{"formula": "C2H18MnN2O12S2", "sg": "P-1", "xc": "hybrid DFT (HSE06)", "calculated smallest direct gap [eV]": 5.99}
{"formula": "C11H16O2", "sg": "P21", "xc": "r²SCAN+rVV10", "calculated smallest direct gap [eV]": 4.54}
{"formula": "Rb2PtCl4", "sg": "P4/mmm", "xc": "hybrid DFT (HSE06)", "calculated smallest direct gap [eV]": 3.50, "calculated band gap including spin-orbit coupling [eV]": 3.23, "calculated smallest direct gap including spin–orbit coupling (SOC) [eV]": 3.23}
{"formula": "Fr2P3", "sg": "Fmmm", "xc": "hybrid DFT (HSE06)", "calculated smallest direct gap [eV]": 1.36, "calculated band gap including spin-orbit coupling [eV]": 1.37, "calculated smallest direct gap including spin–orbit coupling (SOC) [eV]": 1.37}
{"formula": "ReH6Cl12", "sg": "P-1", "xc": "hybrid DFT (HSE06)", "calculated smallest direct gap [eV]": 1.09}
{"formula": "RbRu(NH3)6(ClO4)2Cl2", "sg": "R-3", "xc": "hybrid DFT (HSE06)", "calculated smallest direct gap [eV]": 2.78}
{"formula": "MnNbO3", "sg": "P-1", "xc": "GW (G0W0 from r²SCAN)", "calculated smallest direct gap [eV]": 1.83, "calculated band gap including spin-orbit coupling [eV]": 1.64, "Z(VBM)": 0.73, "Z factor at the conduction band edge": 0.74}
{"formula": "NaSeH", "sg": "R3m", "xc": "hybrid DFT (HSE06)", "calculated smallest direct gap [eV]": 3.54, "calculated band gap including spin-orbit coupling [eV]": 3.41, "calculated smallest direct gap including spin–orbit coupling (SOC) [eV]": 3.41}
{"formula": "CsNaMgTe2", "sg": "C2/m", "xc": "hybrid DFT (HSE06)", "calculated smallest direct gap [eV]": 2.85, "calculated band gap including spin-orbit coupling [eV]": 2.64, "calculated smallest direct gap including spin–orbit coupling (SOC) [eV]": 2.64}
{"formula": "YCuTe2", "sg": "P-421m", "xc": "hybrid DFT (HSE06)", "calculated smallest direct gap [eV]": 1.41, "calculated band gap including spin-orbit coupling [eV]": 1.13, "calculated smallest direct gap including spin–orbit coupling (SOC) [eV]": 1.13, "experiment": "YCuTe2 (low-temperature trigonal, P-3m1): band gap 0.6 eV (ceramic)"}
{"formula": "potassium tetrathionate (KS2O3)", "sg": "Cc", "xc": "hybrid DFT (HSE06)", "calculated smallest direct gap [eV]": 5.15, "calculated band gap including spin-orbit coupling [eV]": 5.12}
{"formula": "potassium tetrafluoroiodate (KIF4)", "sg": "I4/mcm", "xc": "DFT (r2SCAN)", "calculated smallest direct gap [eV]": 3.46, "calculated band gap including spin-orbit coupling [eV]": 3.38}
{"formula": "Y3SBr7", "sg": "P3m1", "xc": "hybrid DFT (HSE06)", "calculated smallest direct gap [eV]": 4.29, "calculated band gap including spin-orbit coupling [eV]": 4.21}
{"formula": "Ra2NpN3", "sg": "Cmme", "xc": "hybrid DFT (HSE06)", "calculated smallest direct gap [eV]": 1.07}
{"formula": "C9H14N2O2", "sg": "P-1", "xc": "hybrid DFT (HSE06)", "calculated smallest direct gap [eV]": 6.00, "calculated band gap including spin-orbit coupling [eV]": 5.93}
{"formula": "Rb2CaThTe4", "sg": "P2/m", "xc": "r²SCAN+rVV10", "calculated smallest direct gap [eV]": 1.69, "calculated band gap including spin-orbit coupling [eV]": 1.47}